Computed values

monoclinic WMo5 (100) (C2/m), 7.7-Å-thick slab
functional: r²SCAN
density of states within about 0.2 eV of the Fermi level: 0.901 states/eV per atom

CuPt-ordered In0.5Ga0.5As (11-20), 6.2-Å-thick slab
functional: GGA-PBEsol
surface energy: 0.61 J/m2

orthorhombic TiPtSi (Pnma)
functional: r2SCAN+SOC
remark: doubtful: it includes the strain energy of another functional's geometry
energy of formation: -1.06 eV/atom

PtPdSe4 (P21/c), (001) surface, 8.9 Å film
functional: GGA-PBE
ionization energy: 4.77 eV

chalcopyrite AgAlSe2 (I-42d)
functional: rSCAN
computed smallest direct gap: 1.683 eV
expt.: band gap 2.7 eV (powder, diffuse reflectance)

In3PAsSb (Imm2), (100) surface, 8.9 Å film
functional: SCAN
electron affinity: 4.04 eV

rhombohedral ordered In0.75Ga0.25N (11-20) (R3m), 5.2-Å-thick slab
functional: PET-OMAD-S (machine-learned potential)
surface energy: 1.46 J/m2

monoclinic YScAl4N6 (Pm)
functional: PW91
computed band gap: 1.33 eV

tetragonal CdIn2Se4 (101) (I-42m), 15.9-Å-thick slab
functional: revTPSS
remark: doubtful: it includes the strain energy of another functional's geometry
surface energy: 0.39 J/m2

rhombohedral ordered HgSe0.5Te0.5 (11-20) (R3m), 4.5-Å-thick slab
functional: GGA-PBE
remark: doubtful: it includes the strain energy of another functional's geometry
surface energy: 0.06 J/m2

CdPtF6 (R-3), Ga substituting for Cd, 1 in 4
functional: LAK
largest spin moment on one atom: 0.799 μB

monoclinic Bi2Sb2SeTe5 (Pm)
functional: r2SCAN+D3(BJ)
energy of formation: -0.23 eV/atom

orthorhombic Ta2O5 (010) (Pmmn), 19.5-Å-thick slab
functional: GGA-PBEsol
computed band gap: 0.89 eV
expt.: bulk Ta2O5 (phase not stated): band gap 3.9 eV

CoCu (P-6m2), (11-20) surface, 4.9 Å film
functional: SevenNet-0 (machine-learned potential)
surface energy: 1.99 J/m2

rock-salt PbTe (001), 9.8-Å-thick slab
functional: HSE06@PBE
computed smallest direct gap: 1.234 eV
expt.: bulk PbTe (rocksalt, Fm-3m): smallest direct gap 0.32 eV (300 K, direct)

trigonal ordered ZnSe0.5Te0.5 (11-20) (P3m1), 4.1-Å-thick slab
functional: PBE+D3
computed smallest direct gap: 2.741 eV
expt.: bulk ZnSe0.5Te0.5 (alloy, F-43m): band gap 2.12 eV